anticotunnite lithium oxide, -0.8% uniaxial deformation along [100] by HSE06 hybrid DFT → calculated electronic band gap 7.6 eV; vs measured: unstrained Li2O (Fm-3m): band gap = 8.0 eV
RuNiCuAl₃ [P4mm, #99] by DFT (PBEsol) → calculated electronic band gap 0.0 eV
K₂CaBr₄ [C2/m, #12] by DFT (PBEsol) → calculated electronic band gap 4.2 eV
La₂AlInO₆ [R3̄, #148] by M06-SX → calculated electronic band gap 6.5 eV
Ag₂GaSn [P4/mmm, #123] by HISS → calculated electronic band gap 0.0 eV
Zr4V3CrGe4 [C2/m], at 15 GPa by DFT-LDA → calculated electronic band gap 0.0 eV
Cs₃Rb₂CuSb₂ [R3̄m, #166], +4.5% [0001]/[112̄0] shear strain by GLLB-SC → calculated electronic band gap 2.8 eV
TaPt₂ [Immm, #71], +2.4% [100]/[010] shear strain by HSE06 hybrid DFT → calculated electronic band gap 0.0 eV